Crystal & Symmetry & System & expt. & Functional & Remark & Computed bandgap [eV] \\
\hline
Janus SnSSe & P3m1, No. 156 & - & SnSSe (alloy, P-3m1): band gap 1.59 eV (nanostructure, diffuse reflectance) & revPBE & - & 0.7 \\
C & - & atomically thin sheet, in-plane εxx = εyy = +3.2% & - & SCAN & - & 0.0 \\
trigonal SnGeSi2O8 & P3, No. 143 & +1.6% isotropic strain within the (0001) plane & - & PBE & - & 3.2 \\
orthorhombic ScVSi2 & Pmma, No. 51 & under 2.5 GPa pressure & - & PW91 & - & 0.0 \\
trigonal In3GaSe2S2 & P3m1, No. 156 & -3% isotropic strain within the (0001) plane & - & r2SCAN+rVV10 & - & 1.6 \\
orthorhombic Y3GaO6 & Cmc21, No. 36 & ε = +1% along [001], all other strain components zero & unstrained Y3GaO6 (Cmc21): band gap 5.49 eV (powder, UV-visible absorption) & PBE0@PBE & - & 6.3 \\
monoclinic In2GeSiO7 & Cm, No. 8 & shear strain of +1.5% between the [100] and [010] directions & - & PBEsol & - & 2.5 \\
HfZrNbSe6 & - & atomically thin sheet, in-plane εxx = εyy = +1.5% & - & revPBE & - & 0.0 \\
tetragonal ZnIn2Se4 & I-4, No. 82 & +2.25% isotropic strain within the (001) plane & unstrained ZnIn2Se4 (defect chalcopyrite, I-4): band gap 1.82 eV (298 K) & PBEsol & - & 1.0 \\
trigonal Sn3SiSe8 & P-3m1, No. 164 & -2.25% isotropic strain within the (0001) plane & - & HSE06@PBE & doubtful: the step to a band edge, which was taken from another method's bands, may not hold here & 0.8 \\
tetragonal RbNaPb2F6 & P4/mmm, No. 123 & - & - & HSEsol & - & 3.8 \\
monoclinic Al2Ga2PAs3 & Cm, No. 8 & - & - & PBE & - & 1.0 \\
Nb5Te4 & I4/m & on the lattice of Nb5Se4 & - & PBEsol & - & 0.0 \\
Hf2Nb3CN4 & Cm & - & - & optB88-vdW & - & 0.0 \\
HfZrO4 & R-3m & - & - & PBE & - & 3.5 \\
rhombohedral Na2HCl & R-3m, No. 166 & -0.5% isotropic strain within the (10-10) plane & - & PBE & - & 4.0 \\
tetragonal Ba3In2O6 & I4/mmm, No. 139 & -2.4% biaxial (100) strain at constant perpendicular cell length & unstrained Ba3In2O6 (tetragonal, I4/mmm): band gap 2.8 eV (powder) & PBEsol0 & - & 3.0 \\
YScV2O6 & P-3m1 & - & - & PBE & - & 0.0 \\
tetragonal NaZnP & P4/nmm, No. 129 & - & - & HSE06 & - & 1.8 \\
layered perovskite Sr2MoO4 & - & - & band gap 0 eV (a metal, no gap) & PBE+U & - & 0.0 \\
Ga2AlBN4 & P3m1 & at 2 GPa & - & HSE06@PBE & - & 4.5 \\
Mg3Sb2 & Pn-3m & - & Mg3Sb2 (α, P-3m1): band gap 0.82 eV (298 K) & HSE06 & - & 0.9 \\
rhombohedral GaBAs2 & R3m, No. 160 & - & - & PBE & - & 0.1 \\
rock-salt LuBi & Fm-3m & - & band gap 0 eV (metallic, no gap) & r2SCAN & - & 0.0 \\